Computed values

vdW-DF-cx run on CoPSe3 (R-3) (remark: doubtful: it includes the strain energy of another functional's geometry) finished: E_form = -0.1 eV atom⁻¹
MACE-MPA-0 (machine-learned potential) run on ZnMg7Se8 (Cmmm, no. 65) finished: E_form = -1.1 eV atom⁻¹
PBEsol run on LaCeMg2 (Fm-3m, no. 225), -0.5% (001) biaxial strain finished: mean magnitude of the group velocity on the Fermi surface = 1.133 10⁵ m/s, maximum local spin moment = 0.784 μ_B, ΔE vs. the undeformed cell = 0.190 meV per atom, mean in-plane stress σ∥ (positive = tensile) = -0.193 GPa
PBE+U run on MnMgSe2 (P-4m2, no. 115), under 1.5 GPa pressure finished: maximum local spin moment = 4.507 μ_B
PBE run on Ruddlesden-Popper CoLa2O4 (I4/mmm, no. 139) finished: atomic volume = 13 A^3/atom [observed: CoLa2O4 (Cmce): volume 13.50 Å³/atom (diffraction)]
PET-OMat-S (machine-learned potential) run on Mo3TiN4 (P-6m2, no. 187) finished: atomic volume = 10 A^3/atom
GLLB-SC run on GaAlIn2O6 (R3, no. 146), shear strain of +2.25% between the [1-100] and [0001] directions (remark: doubtful) finished: hole effective mass (harmonic mean over directions) = 1.772 m₀
PBEsol run on rock salt SnSb (Fm-3m, no. 225) finished: mean magnitude of the group velocity on the Fermi surface = 13.22 10⁵ m/s, polycrystalline shear modulus in the Voigt-Reuss-Hill approximation = 27.88 GPa, VRH Young's modulus = 72.23 GPa, c11 = 137.3 GPa, c12 = 19.66 GPa, c44 = 16.04 GPa
PBEsol run on rhombohedral Sb, under 4 GPa pressure (remark: doubtful) finished: electronic density of states near the Fermi level (within about 0.2 eV) = 0.153 states/eV per atom, mean magnitude of the group velocity on the Fermi surface = 6.437 10⁵ m/s
r2SCAN+D4 run on In4Se3S (P3m1, no. 156) finished: CBM effective mass = 0.12 m₀
PBEsol run on ScSbSeTe2 (Imm2) finished: electronic density of states near the Fermi level (within about 0.2 eV) = 0.659 states/eV per atom
optB88-vdW run on Zn2MgO3 (Cc, no. 9), uniaxial ε_[001] = -4.5%, ε⊥ = 0 finished: computed smallest direct gap = 1.867 eV [observed: Zn2MgO3 (alloy, P63mc): band gap 3.99 eV (film, optical transmission)]